DFT results

| Formula | Space group | Case | experimental value | Functional | Remark | Result |
|---|---|---|---|---|---|---|
| InNi<sub>3</sub>Si<sub>2</sub> | P6/mmm | - | - | r²SCAN | - | mass per unit volume 6.968 g/cm^3; mean nearest-neighbour (NN) spacing 2.388 Å; lattice constant a 5.093 Å; unit-cell edge length c 3.682 Å; average distance from the In site to its 6 nearest neighbors 2.546 Å |
| Ga<sub>2</sub>BP<sub>3</sub> | Imm2 | - | - | GGA-PBEsol | without LO-TO splitting | highest phonon wavenumber at q = 0 (without LO–TO splitting) 696 cm^-1 |
| ZrHgAg<sub>2</sub>Te<sub>4</sub> | I-42m | - | - | r²SCAN | - | calculated bandgap energy 0.39 eV |
| Pt5InP | P4/mmm | - | - | GGA-PBEsol | - | mean atomic volume 15.5 Å3/atom |
| YB<sub>6</sub> | Pm-3m | - | - | DFT-LDA | - | density of states within about 0.2 eV of the Fermi energy 0.118 states/eV per atom |
| Ti<sub>2</sub>Ba<sub>3</sub>O<sub>6</sub> | I4/mmm | - | - | HSE | - | calculated bandgap energy 0.00 eV |
| Pb4ZnS5 | I4 | - | - | DFT-LDA | - | mean atomic volume 23.6 Å3/atom |
| AlZnAuTi | Pmmm | - | - | r²SCAN | - | mean atomic volume 15.6 Å3/atom |
| SiSeH<sub>2</sub> | Cm | - | - | r2SCAN+rVV10 | - | mean atomic volume 20.2 Å3/atom |
| Pb<sub>4</sub>Mg<sub>3</sub>S<sub>7</sub> | R-3m | +2.25% uniaxial strain along [0001] | - | r2SCAN+SOC | - | density of states within about 0.4 eV of the Fermi energy 0.053 states/eV per atom |
| Ga5AsSb4 | Cm | - | - | HSE | - | conduction-band effective mass 0.04 m_e |
| CoFeVGe | F-43m | on the lattice of VFeCoSi | unstrained CoFeVGe (alloy, Im-3m): saturation moment per atom 0.4481 μB (100 K, magnetization isotherm to 3 T) | PBEsol+SOC | - | total magnetic moment per atom 0.48 μB/atom |
| NbSr<sub>2</sub>O<sub>4</sub> | I4/mmm | on the lattice of Ba2NbO4 | - | r²SCAN | - | mean nearest-neighbour (NN) spacing 2.236 Å; average distance from the Sr site to its 9 nearest neighbors 2.840 Å |
| GaCuBa | P4/nmm | - | - | MACE-MPA-0 (machine-learned potential) | without LO-TO splitting | highest phonon wavenumber at q = 0 (without LO–TO splitting) 165 cm^-1 |
| InNi<sub>4</sub>Nd | F-43m | on the lattice of NdNi4Cd | - | LDA+U | - | density of states within about 0.2 eV of the Fermi energy 0.591 states/eV per atom; near-E<sub>F</sub> spin polarization 4.09 %; largest on-site spin moment 2.886 μ_B |
| CrCdF<sub>6</sub> | R-3 | on the lattice of ZnCrF6 | - | r²SCAN | - | total magnetic moment per atom 0.25 μB/atom |
| AlB2-type MnB<sub>2</sub> | - | +3.38% shear strain between [0001] and [11-20] | unstrained MnB2 (AlB2 type, P6/mmm): saturation moment per atom 0.0833 μB (bulk magnetic measurements) | optB88-vdW | - | total magnetic moment per atom 0.00 μB/atom |
| Ga<sub>3</sub>BP<sub>4</sub> | Pmm2 | - | - | r²SCAN | - | E<sub>form</sub> -0.39 eV per atom |
| MgCd<sub>2</sub>Se<sub>2</sub>Te | Immm | - | - | r²SCAN | - | density of states within about 0.2 eV of the Fermi energy 0.063 states/eV per atom |
| SnLiRbCl<sub>6</sub> | P312 | at 3 GPa | - | r2SCAN+D3(BJ) | - | mean atomic volume 25.4 Å3/atom |
| AgYSe<sub>2</sub> | P-42<sub>1</sub>m | - | - | GGA-PBEsol | - | K<sub>0</sub> 58 GPa |
| Ta<sub>2</sub>CaO<sub>6</sub> | C2/m | - | - | MACE-MPA-0 (machine-learned potential) | - | K<sub>0</sub> 96 GPa |
| B5N3Sb2 | Imm2 | - | - | DFT-LDA | - | mean atomic volume 10.4 Å3/atom |
| SnAl<sub>4</sub>O<sub>8</sub> | C2/m | - | - | GGA-PBEsol | - | conduction-band effective mass 0.40 m_e |